DFT results

When unstrained AgGaS2 (I-42d) is measured, the volume is 21.15 Å³/atom (diffraction). When chalcopyrite AGS (I-42d, No. 122) (+3.6% biaxial strain in the (100) plane) is calculated with PET-MAD-S 1.6+D3(BJ) (machine-learned potential), the volume is 21.5 Å³/atom. We ran optB86b-vdW on Ba2Cl3Br (P-3m1, No. 164) and found that its average electron effective mass is 0.45 mₑ. When copper(I) dicyanamide (CuC2N3) (Cmcm, No. 63) (+1% uniaxial strain along [001]) is calculated with r2SCAN+D3(BJ), the strain energy E_s is 0.169 meV/atom and the stress along the uniaxial loading direction (positive for tension) is 0.756 GPa. When BaRuCoO6 (P-31m) is calculated with DFT (PBEsol), the electronic DOS in a window of about ±0.4 eV centered on the Fermi energy is 0.575 states/eV per atom, the near-E_F spin polarization is -23.77 % and the maximum local spin moment is 1.122 μB. When dinickel trioxide (Ni2O3) (Ia-3, No. 206) is calculated with OFR2, the volume is 9.1 Å³/atom. When C10H16N2O2 (P-1, No. 2) (at 1 GPa) is calculated with evGW@r2SCAN, the calculated minimum direct energy gap is 5.954 eV. We ran PBEsol+SOC on ScNbMnFe (P42/mmc) (+4.5% biaxial strain in the (001) plane) and found that its calculated E_gap is 0.00 eV. When SrCaNI (R3m, No. 160) is calculated with HSE06 hybrid DFT, the polycrystalline shear wave velocity is 2.573 km/s and the Debye temperature (elastic) is 291.4 K. In experiments on C18H8N4O2 (C2/m), a = 10.591, b = 16.035, c = 3.802 Å (296 K, X-ray diffraction, on the paper's own axes). When C18H8N4O2 (C2/m, No. 12) is calculated with r2SCAN+D3(BJ), the lattice constant a is 10.35 Å, the unit-cell edge length b is 15.96 Å, the lattice constant c is 3.719 Å, the ρ is 1.693 g/cc, the average nearest-neighbor distance is 1.201 Å and the β (conventional cell) is 94.12 deg. When WCo3 (P-6m2, No. 187) is calculated with PBEsol+SOC, the magnetic moment is 0.93 μ_B/atom. As measured, VFeCoGe (alloy, Im-3m) has a saturation moment per atom of 0.4481 μB (100 K, magnetization isotherm to 3 T). We ran DFT (PBEsol) on VFeCoGe (P4mm, No. 99) and found that its magnetic moment is 0.23 μ_B/atom. When Pt2AuSn4 (R-3m) is calculated with PET-OMat-S (machine-learned potential), the volume is 22.9 Å³/atom. We ran PET-OMat-S (machine-learned potential) on SiSn (F-43m, No. 216) (+1.5% biaxial strain in the (111) plane) (remark: without LO-TO splitting) and found that its highest-frequency Γ mode without LO–TO splitting is 331 cm⁻¹. We ran DFT-LDA on FePdS2 (P-6m2, No. 187) (at 4 GPa) and found that its calculated E_gap is 0.00 eV. When Zn5S3Se2 (R3m, No. 160) (-0.75% uniaxial strain along [0001]) is calculated with vdW-DF2, the calculated minimum direct energy gap is 1.072 eV. We ran rVV10 on MnGeSe4 (C2/m, No. 12) and found that its lowest q = 0 optical phonon frequency ν_opt (minus sign if imaginary) is 76.91 cm⁻¹. We ran DFT (PBEsol) on U2CoS5 (C2/c) (+4.5% biaxial strain in the (001) plane) and found that its calculated E_gap is 0.00 eV. We ran r2SCAN+rVV10 on HfZr2Pt4Ge4 (Immm) (remark: doubtful: the average over energy may be far from the value at the Fermi level itself, and can even change the other way) and found that its electronic DOS in a window of about ±0.4 eV centered on the Fermi energy is 0.303 states/eV per atom. We ran DFT (PBEsol) on a sheet of Ga4TeSeS2 (+0.75% uniaxial strain along a shortest lattice vector) and found that its average electron effective mass is 0.21 mₑ. We ran r2SCANh on Ag15P4S16Cl3 (I-43d) (+1.5% biaxial strain in the (110) plane) and found that its calculated minimum direct energy gap is 2.450 eV. In experiments on Kr (solid, Fm-3m) at ambient pressure, the band gap is 11.7 eV. We ran r2SCAN+D3(BJ) on krypton (Kr) (R-3m, No. 166) (at 8 GPa) and found that its calculated minimum direct energy gap is 8.701 eV. We ran DFT (PBEsol) on TiSSe (I212121, No. 24) (-1% uniaxial strain along [010]) and found that its calculated minimum direct energy gap is 1.411 eV. When WRu3CoSi5 (P4mm, No. 99) (+1.2% biaxial strain in the (001) plane) is calculated with r2SCAN meta-GGA, the lattice constant a is 2.946 Å, the lattice constant c is 14.38 Å, the ρ is 9.130 g/cc, the average nearest-neighbor distance is 2.514 Å, the minimum distance from Ru to its nearest neighbors is 2.525 Å and the distance from Ru to its farthest first-shell neighbor is 3.032 Å. We ran PET-OMAD-S (machine-learned potential) on In3Al3As2Sb4 (P3m1) (on the lattice of Ga3Al3As2Sb4) and found that its G_H is 22.36 GPa, its Young's modulus (Voigt–Reuss–Hill average) is 61.17 GPa, its c11 is 107.3 GPa, its c12 is 65.99 GPa, its c13 is 54.01 GPa and its c33 is 132.5 GPa. When Hf2CrIr2CuGa2 (P-4m2, No. 115) is calculated with DFT (PBEsol), the volume is 15.0 Å³/atom. When NiCuAl2 (Imm2, No. 44) (+1% biaxial strain in the (001) plane) is calculated with DFT (PBEsol), the volume is 12.8 Å³/atom. When Co2MgSi (Fm-3m, No. 225) is calculated with DFT-LDA, the c44 is 118.9 GPa, the VRH Poisson's ratio is 0.279, the polycrystalline P-wave velocity is 7.167 km/s, the polycrystalline shear wave velocity is 3.969 km/s and the Debye temperature (elastic) is 594.8 K. We ran HLE17 on Ba2NiPdO6 (R3, No. 146) and found that its calculated minimum direct energy gap is 0.972 eV. We ran AK13 on RaMnTeO6 (P312, No. 149) (remark: doubtful) and found that its average electron effective mass is 1.56 mₑ. When Pt12CuNi2 (I4/m, No. 87) is calculated with EAM (force field), the lowest q = 0 optical phonon frequency ν_opt (minus sign if imaginary) is 82.81 cm⁻¹. We ran r2SCAN meta-GGA on U2Rh2Sn (P4/mbm, No. 127) (+4.5% biaxial strain in the (001) plane) and found that its magnetic moment is 0.77 μ_B/atom. We ran MVS on CO2 (P42/mnm) and found that its median photon energy of the optical transitions is 10.39 eV.